Simulation summary

* Ta3NiB3 (Cmcm): the RPA on the volume (on r²SCAN's orbitals) RPA atomic volume 11.04 Å³ per atom
* Rb₂CN₂ (C2/m, No. 12): HSE06 under pressure (with r²SCAN's cells and pressures) dE_g/d ln V of the lowest direct gap (HSE06) -5.07 eV
* Ca3Mn3N5 (P-1): DFT (r2SCAN) formation energy from the elements -0.86 eV per atom
* Sb₂AsSe₂ (C2/m, No. 12): DFT (r2SCAN) K_0 25 GPa
* LiAuS (Fddd): DFT (r2SCAN) density 6.85 g cm⁻³, ΔE vs. competing phases -6 meV per atom, cohesive energy 3.48 eV per atom
* ReO3-type AlF₃: DFT (r2SCAN) cell volume per atom 11.6 Å³ per atom [observed: AlF3 (R-3c): volume 10.90 Å³/atom (diffraction)]
* Ti₂VIn (P4/mmm, No. 123): DFT (r2SCAN) highest magnetic moment on any atom 1.53 Bohr magnetons, saturation magnetization 0.00 T, magnitude of the spin polarisation P at the Fermi energy 0.00 %, energy change from FM to the most stable non-FM ordering -21 meV per magnetic atom
* KMgAs (P4/nmm, No. 129): DFT (r2SCAN) G-modulus 20 GPa, modulus of elasticity 49 GPa
* Fe₆SiB₂ (Immm, No. 71): DFT (r2SCAN) density 7.11 g cm⁻³, ΔE vs. competing phases 73 meV per atom, cohesive energy 5.19 eV per atom, electronic DOS g(E_F) 0.62 per eV per atom
* AuInSe₂ (I4̄2m, No. 121): HSEsol formation energy from the elements -0.43 eV per atom
* Fe₂Si (P3̄m1, No. 164): DFT (r2SCAN) G-modulus 149 GPa, modulus of elasticity 371 GPa
* TlY₄S₃ (P6₃/mmc, No. 194): DFT (r2SCAN) G-modulus 44 GPa, modulus of elasticity 112 GPa
* FeCo₃Al₂(101̄0) (P3̄m1, No. 164): DFT (r2SCAN) electron work function 4.45 eV
* NaIO₃ (Pnma, No. 62): DFT (r2SCAN) K_0 34 GPa
* Mn2Al13 (P-1): DFT (r2SCAN) K_0 86 GPa
* As2TeSe2 (P21/c): diffusion Monte Carlo on cohesion (with LDA's fixed nodes) E_coh (DMC) 2.76 eV per atom
* wurtzite CdSe (P6₃mc, No. 186): HSE06+D3 net spin moment 0.00 μB/atom
* HfNi₄As₂(110) (P4₂/mnm, No. 136), NSP calculation: DFT (r2SCAN) E_surf 1.54 J/m²
* scheelite SrWO₄ (I4₁/a, No. 88): DFT (r2SCAN) cell volume per atom 14.7 Å³ per atom
* delafossite CoPtO₂: derived from the RPA on the volume (on r²SCAN's orbitals) theoretical density from the RPA equilibrium volume 11.46 g cm⁻³
* zeta-Mn₂N (Pbcn, No. 60), transition: Néel: r²SCAN fit to orders Curie-Weiss temperature from energy mapping -1161 K
* Y₃CuSnSe₇(112̄2) (P6₃, No. 173): DFT (r2SCAN) (remark: may be polar) E_surf 0.59 J/m²
* orthorhombic cordierite Mg₂Al₄Si₅O₁₈(130): DFT (r2SCAN) ionization potential (IP) 7.12 eV
* LiCdVF6 (P-31c): hybrid DFT (HSE06) (remark: the magnetic order is undecided) highest magnetic moment on any atom 1.55 Bohr magnetons, saturation magnetization 0.21 T, energy change from FM to the most stable non-FM ordering 0.0 meV per magnetic atom